Ge2Se3 [R-3m] | r2SCAN+rVV10 | density 5.74 g cm⁻³ | signed distance to the hull of all other phases (positive above) 75 meV per atom | crystal binding energy relative to isolated atoms 3.45 eV per atom | density of states at the Fermi level 0.44 per eV per atom
RuBe2 [Fd-3m] | r2SCAN | net magnetization 0.21 Bohr magnetons per atom
YGa2 (11-20) surface [P6/mmm] | r2SCAN | E_surf 1.40 J/m^2
Bi6Fe2Ti3O18 [Cm] | HSE06 fit to orders, Monte Carlo (remark: classical, and 532 K with the quantum factor) | Néel temperature T_N from a fit to HSE06 energies of magnetic orderings 380 K
LiMgNiIn [F-43m] | r2SCAN | net magnetization 0.00 Bohr magnetons per atom
Hg3AsBr3 [P-3m1] | HSE06 | calculated E_gap 1.51 eV
SrCuO2 [Cmcm] | r2SCAN+DMFT at 600 K | magnetic-ion share of the DMFT DOS at the gap edge where that share is smaller (0 if gapless or if a wide band sets the gap) 51 %
HoTa7O19 [P-6c2] | derived from G₀W₀@HSE06 (remark: 4f levels left out) | E_g(G0W0) − E_g(HSE06) 0.66 eV
TiFeGe [Ima2], no spin | r2SCAN | volume per atom 13.4 A^3/atom
HgGa4As4Se [R3m] | r2SCAN+rVV10 | net magnetization 0.00 Bohr magnetons per atom
La3Si2 [P4/mbm] | the RPA on formation and cohesion (on r2SCAN's orbitals) | formation energy E_f at the RPA level -0.636 eV per atom
Co2P3O10 [P-1] | a test of r2SCAN+U+rVV10's magnetic order (no splitting calculated) (remark: not an altermagnet) | average altermagnetic spin splitting (HSE06) 0.000 eV
Ag2SnSeS2 [Cmc2_1] | the RPA on the volume (on r2SCAN's orbitals) | RPA equilibrium volume 25.34 A^3/atom
AgMg2AlTe4 [I-42m] | r2SCAN+rVV10 | density 4.53 g cm⁻³ | signed distance to the hull of all other phases (positive above) 6 meV per atom | crystal binding energy relative to isolated atoms 3.28 eV per atom
MgPd4Au4 (211) surface [I4/mmm] | r2SCAN | E_surf 1.39 J/m^2
K3As [P63/mmc] | r2SCAN+rVV10 | formation energy per atom -0.47 eV per atom; vs expt.: formation enthalpy = -186.2 kJ/mol (298 K)
BaSr4O5 [C2/m] | derived from diffusion Monte Carlo on cohesion (with LDA's fixed nodes) and from the RPA on formation and cohesion (on r2SCAN's orbitals) | cohesive energy missed by the RPA 0.14 eV per atom
beta-carbon nitride | derived from diffusion Monte Carlo on cohesion (with LDA's fixed nodes) and from the RPA on formation and cohesion (on r2SCAN's orbitals) | cohesive energy missed by the RPA 0.31 eV per atom
Nb2Se2S [P2_1/m] | r2SCAN | volume per atom 19.9 A^3/atom
BaAl(BO3)F2 (BABF) [P6_3/m] | HSE06 | calculated E_gap 8.45 eV; vs expt.: BaAl(BO3)F2 (P-62c): optical gap = 7.52 eV (UV absorption edge)
CaIn [Pm-3m] | r2SCAN | net magnetization 0.00 Bohr magnetons per atom
Hf3Ni4As4 [Pm], temperature: 300 | r2SCAN (remark: without scattering by electrons; metallic, and in good metals electrons carry most of the heat; the lattice part leaves out scattering by electrons, so may be too high) | lattice contribution to the thermal conductivity at 300 K, maximized over direction (Boltzmann equation, r2SCAN functional) 5.46 W m⁻¹ K⁻¹ | isotope-pure κ_ph at T = 300 K, averaged over directions (BTE, r2SCAN) 4.57 W m⁻¹ K⁻¹ | lattice thermal conductivity along the a axis at 300 K from the Boltzmann transport equation with r2SCAN 3.64 W m⁻¹ K⁻¹ | lattice thermal cond. κ_latt ∥ b (T = 300 K, r2SCAN, Boltzmann eq.) 5.46 W m⁻¹ K⁻¹ | lattice thermal conductivity along [001] at 300 K obtained by solving the BTE with r2SCAN force constants 4.53 W m⁻¹ K⁻¹
MgTaOs2 [Fm-3m] | r2SCAN | bulk elastic modulus 245 GPa
Ti5Si2C3 MAX phase | r2SCAN | formation energy per atom -0.90 eV per atom